Calculated properties

PBE predicts that breithauptite (NiSb) [P63/mmc] has a density of 8.541 g/cm³, a mean distance to the nearest neighbour of 2.602 Å, a lattice constant a of 3.964 Å, a lattice constant c of 5.155 Å and a mean distance from the Ni site to its 8 nearest neighbours of 2.615 Å. In the lab, it shows a density of 8.639 g/cm³ (breithauptite, niccolite type, 298 K, X-ray diffraction) and a = 3.942, c = 5.155 Å (NiAs type). PBE gives Zr₂CrCN₂ [P3̄m1] a density of states within about 0.2 eV of the Fermi level of 0.267 states/eV per atom, a spin polarisation near the Fermi level of -30.83 %, a largest spin moment on one atom of 2.406 μB, a Drude plasma energy (mean over directions) of 4.780 eV, a Drude plasma energy (in the basal plane) of 4.812 eV and a Drude plasma energy (along c) of 4.716 eV. mBJ gives InGa₂BN₄ [P3m1] (in the InAl₂BN₄ lattice) a calculated smallest direct gap of 1.954 eV. r2SCAN gives NaCuH₂S₂ [Pccm] (biaxial ε∥ = -0.5%, (010) plane) a mean electron mass of 0.42 m_e. r²SCAN+D3(BJ) gives YLuSe₂F₂ [R3̄m] (biaxial ε∥ = +0.8%, (0001) plane) a hole mass (harmonic mean over directions) of 0.439 m_e. GLLB-SC predicts that HfSn₂S₃Se₃ [Cm] has a hole mass (harmonic mean over directions) of 0.555 m_e. LDA (VWN) predicts that Ga₄TeSe₂S [P3m1] has a calculated band gap of 0.41 eV. rSCAN predicts that CoNiAl2 [P4/mmm] has a density of states within about 0.2 eV of the Fermi level of 0.499 states/eV per atom and a mean Fermi velocity of 4.114 10⁵ m/s. PBE predicts that Y2ScInN4 [I-4m2] has a lattice constant a of 4.792 Å, a lattice constant c of 9.467 Å, a density of 6.012 g/cm³, a mean distance to the nearest neighbour of 2.331 Å, a shortest distance from N to its first shell of neighbours of 2.270 Å and a longest distance from N to its first shell of neighbours of 2.463 Å. PBE predicts that KNbO₃ [P4mm] has a volume of 13.5 Å³/atom. Experiment gives it a volume of 12.98 Å³/atom (diffraction). r2SCAN predicts that Zr₂TiC [P6₃/mmc] has a density of states within about 0.2 eV of the Fermi level of 0.547 states/eV per atom. PBE+U gives KCr₄V₃O₁₂ [R3̄] a largest spin moment on one atom of 3.110 μB. PBE predicts that gray tin (Sn) has a volume of 36.6 Å³/atom. As measured, it has a volume of 34.19 Å³/atom (diffraction). PET-MAD-S 1.6 (machine-learned potential) gives LiAlPI [P6₃mc] an energy of formation of -0.23 eV/atom. PBEsol gives Ti₂SiGe [Pmmm] (pressurized to 20 GPa) a lattice constant a of 3.525 Å, a lattice constant b of 3.694 Å, a lattice constant c of 4.039 Å, a density of 6.201 g/cm³, a mean distance to the nearest neighbour of 2.553 Å and a shortest distance from Ti to its first shell of neighbours of 2.553 Å. PW91 predicts that Zn₄TeSeS₂ [Cm] has a calculated band gap of 0.91 eV. CHGNet 0.3.0 (machine-learned potential) gives HfZrSiO₆ [P3m1] a lowest optical phonon at the zone centre (negative if imaginary) of -410.3 cm⁻¹. PET-MAD-S 1.6 (machine-learned potential) gives SiSn [P3̄m1] an energy of formation of 0.20 eV/atom. LDA gives RuWO₅ [Amm2] a density of states at the Fermi level of 0.245 states/eV per atom. PBE predicts that Ni₃AgCu₂Bi₂ [Pmm2] (uniaxial [010] strain of -2.4%, laterally clamped) has a mean distance to the nearest neighbour of 2.618 Å, a shortest distance from Cu to its first shell of neighbours of 2.514 Å and a longest distance from Cu to its first shell of neighbours of 2.902 Å. GFN1-xTB (tight binding) gives Sn₂Si [P3m1] a lowest optical phonon at the zone centre (negative if imaginary) of 21.81 cm⁻¹. PBE predicts that Pt₂Ge [Pnma] has a volume of 15.9 Å³/atom. HSE06 predicts that Cs₂HgSe [Fm3̄m] (in the Cs₂HgTe lattice) has a calculated smallest direct gap of 2.423 eV. GFN1-xTB (tight binding) predicts that AgI-IV (biaxial ε∥ = -1.5%, (001) plane) (remark: doubtful: it relaxed to a cell whose proportions differ from the given one's by over 8%; without LO-TO splitting) has a top optical phonon of 138 cm-1. Experiment gives AgI (P63mc) a highest zone-centre phonon of 112 cm⁻¹ (nanostructure, Raman scattering).